Calculated properties

We ran PET-OMAD-S (machine-learned potential) on SrGe2Te3 (space group P-3m1) and found that its volume is 29.3 Å³ per atom.
When Zn2MgTe3 (space group P31m) is calculated with PET-OMAD-S+D3(BJ) (machine-learned potential), the volume is 28.6 Å³ per atom.
We ran BEEF-vdW on NbCoSi (space group F-43m) (+1.5% uniaxial strain along [111]) and found that its volume is 15.0 Å³ per atom.
When ScGaAlN3 (space group Imm2) (at 5 GPa) is calculated with GGA-PBEsol, the volume is 9.5 Å³ per atom.
When zinc-blende Si0.5Ge0.5 (uniaxial strain ∥ [110]: -0.5%) is calculated with Tersoff (force field), the volume is 21.2 Å³ per atom.
When Ga7NSb6 (space group I-4m2) is calculated with r²SCAN, the volume is 25.7 Å³ per atom.
We ran PET-OMat-S (machine-learned potential) on Sc3K3Se2STe3 (space group Cm) (uniaxial strain ∥ [100]: +1.6%) and found that its volume is 29.3 Å³ per atom.
We ran r2SCAN+D3(BJ) on Zr4N4At3Br (space group Fmm2) and found that its volume is 24.7 Å³ per atom.
When Na4CdN2 (space group R-3m) is calculated with PET-OMAD-S (machine-learned potential), the volume is 17.3 Å³ per atom.
When In2RuFeSc2 (space group Amm2) (uniaxial strain ∥ [100]: +1.2%) is calculated with MACE-MPA-0 (machine-learned potential), the volume is 18.3 Å³ per atom.
When Pd5Mo (space group P-62m) is calculated with GGA-PBEsol, the volume is 14.5 Å³ per atom.
We ran LDA on BiSb3Te4S2 (space group Pm) and found that its volume is 28.5 Å³ per atom.
When GaTaTiC (space group P-3m1) (-3% biaxial strain parallel to (0001)) is calculated with HISS, the volume is 13.1 Å³ per atom.
When ordered InGa0.5Al0.5NP (space group Amm2) is calculated with PET-OMAD-S (machine-learned potential), the volume is 17.4 Å³ per atom.
We ran r2SCAN+rVV10 on TaNb2Ru (space group F-43m) and found that its volume is 16.5 Å³ per atom.
When NiRu3 (space group P-6m2) is calculated with LDA, the volume is 12.5 Å³ per atom.
When La3Y3Bi3TeSe2 (space group Cm) is calculated with r2SCAN+D3(BJ)-ATM, the volume is 30.6 Å³ per atom.
When Hf2CSe (space group R-3m) is calculated with GGA-PBEsol, the volume is 15.7 Å³ per atom.
When SrPbBa2O4 (space group P4/mmm) is calculated with SevenNet-l3i5 (machine-learned potential), the volume is 20.2 Å³ per atom.
We ran rVV10 on ordered Sr0.5Ca0.5I1.5Br0.5 (space group C2/m) and found that its volume is 40.9 Å³ per atom.
When ordered CuGa0.5Al0.5Te2 (space group I-4) is calculated with r²SCAN, the volume is 27.4 Å³ per atom.
When CsBeAs (space group P4/nmm) is calculated with r2SCAN+rVV10, the volume is 24.7 Å³ per atom.
We ran TPSS on Fe (space group Fm-3m) (remark: doubtful) and found that its volume is 10.0 Å³ per atom. In experiments on it, the volume is 11.58 Å³/atom (diffraction).
When Mg3BeSe2Te2 (space group Pmm2) is calculated with GGA-PBEsol, the volume is 26.8 Å³ per atom.
When B4P2AsSb (space group Amm2) (external pressure of 5 GPa) is calculated with PET-OMAD-S+D3(BJ) (machine-learned potential), the volume is 12.7 Å³ per atom.
We ran MS1 on AuCuRb2C4 (space group Pmmm) and found that its volume is 27.0 Å³ per atom.
When RhFrF6 (space group R-3) is calculated with GGA-PBEsol (remark: doubtful: two programs disagree under PBEsol), the volume is 18.5 Å³ per atom.
When SrNi2Si (space group R-3m) is calculated with GGA-PBEsol, the volume is 17.9 Å³ per atom.
When AlInSbBi (space group Pmm2) (-1.6% biaxial strain parallel to (010)) is calculated with vdW-DF2, the volume is 37.1 Å³ per atom.
We ran HSE on Al2Nb3 (space group P4/mbm) and found that its volume is 16.9 Å³ per atom.
We ran PET-OMAD-S (machine-learned potential) on ordered MgGe2Te0.5SSe1.5 (space group Cm) and found that its volume is 21.3 Å³ per atom.
When Ta5Ru (space group P4/mmm) is calculated with r²SCAN, the volume is 17.2 Å³ per atom.